DFT results

formula	symmetry	functional	V/N [Å³/atom]	experiment
GdCd₄O(BO₃)₃	Cm	DFT (PBEsol)	11.9	volume 12.04 Å³/atom (293 K, diffraction)
Pb4Ga4GeS12	P-421c	PBE+D3	23.1	volume 23.43 Å³/atom (293 K, diffraction)
GaNb₄S₈	F4̄3m	HSEsol	18.6	volume 19.14 Å³/atom (293 K, diffraction)
Pb4FeSb6S14	P21/c	DFT (PBE)	25.3	volume 23.81 Å³/atom (diffraction)
LaOBr	P4/nmm	r²SCAN+rVV10	21.2	volume 21.07 Å³/atom (diffraction)
VAu₂	Cmcm	LAK	18.0	volume 15.93 Å³/atom (diffraction)
bixbyite La₂O₃	-	DFT (r2SCAN)	18.4	volume 18.62 Å³/atom (diffraction)
dysprosium gallium garnet (Dy₃Ga₅O₁₂)	-	BLYP	12.3	volume 11.65 Å³/atom (300 K, diffraction)
LiSn₂As₂	R3̄m	DFT-LDA	22.1	-
CaC2-type LuC₂	-	revPBE	13.1	-
zircon (ZrSiO₄)	-	DFT (PBE)	11.2	volume 10.93 Å³/atom (diffraction)
YbCl₂	Pbca	DFT (PBE)	25.8	volume 25.61 Å³/atom (diffraction)